rhombohedral ordered Hf₀.₄Ti₀.₆N in R-3m by GGA-PBE => density of states within about 0.2 eV of the Fermi level 0.374 states/eV per atom
trigonal AlCuPt in P3m1 by EAM (force field) (remark: doubtful: it relaxed to a cell whose proportions differ from the given one's by over 8%) => elastic constant C44 39.19 GPa, Poisson's ratio (Hill average) 0.359, longitudinal speed of sound in a polycrystal 4.299 km/s, transverse speed of sound in a polycrystal 2.017 km/s, elastic Debye temperature 280.6 K
YSc4GaN6 in P4mm, at 3 GPa by GGA-PBEsol => change in volume -1.542 %
monoclinic C₅Ge₂Si₅ in Cm, under an applied pressure of 16 GPa by MS2 (remark: doubtful: the cells may differ in a second way, such as a distortion that only some of them made, so their differences needn't come from the stated change) => density of states within about 0.4 eV of the Fermi level 0.237 states/eV per atom
tetragonal CoCuMo₂ in P4/mmm by GGA-PBEsol => lowest optical phonon at the zone centre (negative if imaginary) 131.8 cm⁻¹
AgAl5S8 in F-43m, at 6 GPa by optB88-vdW => computed band gap 1.52 eV
trigonal NbS₂Se₂W in P3m1 by GGA-PBE (remark: doubtful: it includes the strain energy of another functional's geometry) => energy of formation -0.81 eV/atom
trigonal Al₅InSb₆ in P31m by PET-OMat-S (machine-learned potential) => volume 31.2 Å³/atom
hexagonal AgBiCu₃In in P-6m2 by GGA-PBE => energy of formation 0.26 eV/atom
zinc-blende cadmium sulfide in F-43m, (001) in-plane biaxial strain of -1% by GGA-PBE => energy relative to the unstrained cell 0.917 meV/atom, mean in-plane stress, positive in tension -0.483 GPa
WC-type NbN in P-6m2, +3% uniaxial strain along [1-100] by GGA-PBEsol => volume 10.8 Å³/atom; vs lab value: unstrained NbN (P-6m2): volume 10.44 Å³/atom (diffraction)
hexagonal BCV in P-6m2 by GGA-PBEsol => energy of formation -0.20 eV/atom
Ti2AgCu3 in P3m1 by EAM (force field) => elastic constant C44 33.77 GPa, Poisson's ratio (Hill average) 0.361
orthorhombic barium nickel fluoride in Cmc2₁, uniaxial strain ∥ [100]: -1.5% by vdW-DF => net moment 0.33 μB/atom
beta′-AgCd by PBEsol+D3(BJ) => bulk modulus 123 GPa
tetragonal ordered EuS₀.₅Te₀.₅ in P4/mmm by PET-OMat-S (machine-learned potential) => volume 30.7 Å³/atom
cubic As₄Ge₃ in P-43m by PET-OMat-S (machine-learned potential) => bulk modulus 42 GPa
trigonal Bi₂CaMg₂ in P-3m1, uniaxial strain ∥ [0001]: -1.5% by GGA-PBEsol => computed smallest direct gap 0.526 eV
rhombohedral ordered AlP₀.₅As₀.₅ in R3m, -3.6% biaxial (11-20) strain at constant perpendicular cell length by PET-OMAD-S+D3(BJ) (machine-learned potential) => energy relative to the unstrained cell 34.24 meV/atom, mean in-plane stress, positive in tension -7.797 GPa
rhombohedral Li₇NbO₆ in R3 by GGA-PBEsol => lattice constant a 5.527 Å, lattice constant c 14.53 Å, density 3.078 g/cm³, mean distance to the nearest neighbour 1.921 Å, shortest distance from O to its first shell of neighbours 1.863 Å, longest distance from O to its first shell of neighbours 2.072 Å
rhombohedral Ac₄Ge₂HgLi in R-3m, uniaxial strain ∥ [0001]: +3% by GGA-PBEsol => density of states within about 0.2 eV of the Fermi level 0.914 states/eV per atom, energy relative to the unstrained cell 3.953 meV/atom, uniaxial stress, positive in tension 1.397 GPa
1T-SnSe2 in P-3m1 by GW (G0W0 from PBE) => computed smallest direct gap 1.385 eV; vs lab value: smallest direct gap 1.97 eV (CdI2 type, single crystal, 77 K, allowed direct transitions, optical absorption edge)
orthorhombic HfO₈V₂W in Cmmm, ferromagnetic by vdW-DF => net moment 0.32 μB/atom
orthorhombic GaInN₃Sc in Imm2, (001) in-plane biaxial strain of -2.4% by B3LYP => computed smallest direct gap 2.978 eV